Fe₄C (#221) was studied in LDA, where its energy of formation equals 0.07 eV per atom.
V5Pd9P7 (Amm2) was studied in PBE, where its energy of formation equals -0.53 eV per atom.
AlNbO₄ (#14) was studied in r²SCAN, where its energy of formation equals -2.90 eV per atom.
MgAl₄ (#166) was studied in PET-OMat-S (machine-learned potential), where its energy of formation equals 0.03 eV per atom.
Within PBEsol, Y-123 (YBa₂Cu₃O₇) is found to have an energy of formation of -1.94 eV per atom. When it is measured, the formation enthalpy is -2660 kJ/mol (solution calorimetry).
Within PBEsol, Ca₂HfSnO₆ (#225) is found to have an energy of formation of -2.79 eV per atom.
Within RPBE, BaCd (#221) is found to have an energy of formation of -0.34 eV per atom.
Within optB88-vdW, In4AlSb5 (Imm2) (remark: doubtful: it includes the strain energy of another functional's geometry) is found to have an energy of formation of -0.12 eV per atom.